* Hf2ZrSSe5 (Cm, monoclinic): HSE06@PBE calculated smallest direct gap 1.569 eV
* layered α-lithium aluminate(11-20) slab, thickness t = 8.5 Å: HSE06@PBE calculated smallest direct gap 5.199 eV
* r-BN (R3m), sheet, 3 layers: LDA calculated smallest direct gap 4.222 eV [observed: BN (hexagonal (h-BN), P63/mmc): smallest direct gap = 6.45 eV (film, doped, 300 K, photocurrent excitation spectroscopy)]
* Li3PS4 (lithium thiophosphate) (I-42m, tetragonal): PBEsol0 calculated smallest direct gap 4.702 eV
* zinc-blende SiGe (F-43m): optB88-vdW calculated smallest direct gap 1.547 eV
* chalcopyrite silver aluminum sulfide: PW91 calculated smallest direct gap 1.930 eV [observed: band gap = 3.13 eV (chalcopyrite)]
* HfO2 (P42/nmc), (100) surface, 7.1 Å film: HSE06@PBE calculated smallest direct gap 5.655 eV [observed: bulk HfO2 (monoclinic, P21/c): smallest direct gap = 5.61 eV (powder, 300 K, diffuse reflectance)]
* 1T-hafnium disulfide (P-3m1, trigonal), free-standing 2D crystal, 3 monolayers: HSE06@PBE calculated smallest direct gap 2.940 eV
* CsI (cesium iodide) (Fm-3m, cubic), (110) facet, thickness t = 5.4 Å: HSE06@PBE calculated smallest direct gap 4.706 eV [observed: bulk CsI (Pm-3m): band gap = 6.37 eV]
* CdSe (cadmium selenide), (10-10)-cut slab, with a thickness of about 11 Å: HSE03 calculated smallest direct gap 1.932 eV
* Sb2S3 (antimony trisulfide) (R-3m, rhombohedral), free-standing 2D crystal, 2 monolayers: LDA calculated smallest direct gap 0.420 eV [observed: bulk Sb2S3 (Pnma): smallest direct gap = 1.72 eV (single crystal, direct, optical absorption)]
* monoclinic ZrO2 (P21/c), (010) surface, 7.8 Å film: LDA calculated smallest direct gap 2.103 eV [observed: bulk ZrO2 (monoclinic, P21/c): smallest direct gap = 5.3 eV (electron energy loss spectroscopy)]
* AlAs (aluminum arsenide), (110) facet, thickness t = 8.0 Å: HSE06 calculated smallest direct gap 2.438 eV [observed: bulk AlAs (zincblende, F-43m): smallest direct gap = 3.1 eV (low temperature)]
* ordered CsBr0.5Cl0.5(11-20) slab (R-3m, rhombohedral), thickness t = 5.0 Å: HSE06@PBE calculated smallest direct gap 5.272 eV
* lithium niobite (LiNbO2), (11-20) facet, thickness t = 5.7 Å: HSE06 calculated smallest direct gap 0.669 eV
* Ge2BiSbTe5(010) slab (Cm, monoclinic), thickness t = 12.3 Å: PBEsol calculated smallest direct gap 0.693 eV
* orthorhombic tridymite (silica) (C222_1, orthorhombic), (110) facet, thickness t = 4.4 Å: PBEsol calculated smallest direct gap 5.485 eV [observed: bulk SiO2 (P42/mnm): optical gap = 8.75 eV (single crystal, 290 K, optical absorption threshold)]
* IrSbTe(100) slab (Pca2_1, orthorhombic), thickness t = 12.8 Å: PBEsol calculated smallest direct gap 0.359 eV
* TiO2 (P3221): HSE06 calculated smallest direct gap 5.149 eV [observed: TiO2 (anatase, I41/amd): smallest direct gap = 3.98 eV (experiment quoted from earlier work)]
* SnGeO4 (P2/c), (001) surface, 5.1 Å film: HSE06 calculated smallest direct gap 4.362 eV
* SnPtS4 (P2/m, monoclinic), free-standing 2D crystal, 2 monolayers: vdW-DF-cx calculated smallest direct gap 1.344 eV
* ordered Hf0.5Zr0.5NCl (R3m, rhombohedral), free-standing 2D crystal, 3 monolayers: optB88-vdW calculated smallest direct gap 2.265 eV
* ordered PbS0.8Se0.2 (I4/mmm, tetragonal): r2SCAN calculated smallest direct gap 0.409 eV
* chalcopyrite magnesium silicon nitride(110) slab, thickness t = 8.2 Å: PBE calculated smallest direct gap 2.583 eV [observed: MgSiN2 (Pna21): smallest direct gap = 6.35 eV (film, optical transmittance)]
* Ga2Al3As5 (R3m), (11-20) surface, 8.1 Å film: PBE calculated smallest direct gap 1.489 eV
* wurtzite zinc selenide(11-20) slab (P6_3mc, hexagonal), thickness t = 4.0 Å: HSE06@PBE calculated smallest direct gap 3.751 eV [observed: bulk ZnSe (hexagonal, P63mc): band gap = 2.79 eV]
* beta-germanium nitride(0001) slab, thickness t = 6.2 Å: PBE+D3 calculated smallest direct gap 1.020 eV
* InN (indium nitride), (11-20) facet, thickness t = 9.0 Å: optB86b-vdW calculated smallest direct gap 0.378 eV [observed: bulk InN (wurtzite, P63mc): band gap = 0.69 eV (0 K)]
* B3 magnesium oxide(110) slab, thickness t = 8.2 Å: HSE06@PBE calculated smallest direct gap 4.546 eV [observed: bulk MgO (magnesia, Fm-3m): band gap = 7.8 eV]
* LaYO3 (P-3m1): HSE06 calculated smallest direct gap 5.245 eV
* 2H beta-gallium selenide, free-standing 2D crystal, 1L: HSE06@PBE calculated smallest direct gap 2.962 eV [observed: bulk GaSe (P63/mmc): smallest direct gap = 1.97 eV (powder, diffuse reflectance)]
* Cd5S3Se2 (R3m): PBE calculated smallest direct gap 0.636 eV